Calculated properties

hexagonal SnY<sub>3</sub>N [P6<sub>3</sub>/mmc, hexagonal] by r2SCAN => bulk modulus 73 GPa
triclinic SnPdF<sub>8</sub> [P-1, triclinic], (100) surface by r2SCAN+rVV10 => semilocal ionisation energy 10.13 eV, semilocal electron affinity 8.35 eV
tetragonal GaBAs<sub>2</sub> [I-42d, tetragonal] by r2SCAN => magnetic moment 0.00 μB per atom
orthorhombic GeI<sub>2</sub> [Fddd, orthorhombic] by HSE06 => computed band gap 2.46 eV; vs experimental value: GeI2 (P-3m1): band gap = 2.59 eV (optical measurement)
tetragonal Al<sub>3</sub>NiCoNaSi [P4/nmm, tetragonal] by r2SCAN => volume 15.4 Å³ per atom
tetragonal HfYN<sub>2</sub> [P4/mmm, tetragonal], (110) surface by r2SCAN => surface energy 1.32 J/m²
AgZnSeBr [Pca21] by HSE06 => computed least direct gap 2.43 eV, computed band gap with spin-orbit coupling 2.31 eV
orthorhombic Mo<sub>17</sub>NiS<sub>36</sub> [Amm2, orthorhombic] by HSE06+D3 => density 5.25 g/cm³, energy above competing phases 77 meV/atom
InGa2Sb2As [Cmc21] by HSE06 => computed band gap 0.75 eV
Nd2CdTe4 [Fd-3m], (310) surface by r2SCAN => surface energy 0.45 J/m²
orthorhombic IrGe<sub>2</sub> [Cmce, orthorhombic] by r2SCAN => density 11.37 g/cm³, energy above competing phases 42 meV/atom, cohesive energy 5.19 eV/atom, states at Fermi level 0.34 per eV per atom
rhombohedral Zr<sub>2</sub>TeI<sub>2</sub> [R3m, rhombohedral], (0001) surface by r2SCAN+rVV10 => surface energy 0.15 J/m²
cubic VTl<sub>3</sub>O<sub>4</sub> [I-43m, cubic] by r2SCAN => computed band gap 2.71 eV
orthorhombic Pb<sub>4</sub>Ac<sub>3</sub> [Cmcm, orthorhombic], (010) surface by r2SCAN+rVV10 => surface energy 0.76 J/m²
monoclinic Al<sub>10</sub>Si<sub>2</sub>O<sub>19</sub> [Pm, monoclinic] by r2SCAN => formation energy -3.18 eV per atom
zircon-type YAsO<sub>4</sub> [I4<sub>1</sub>/amd, tetragonal] by r2SCAN => formation energy -2.61 eV per atom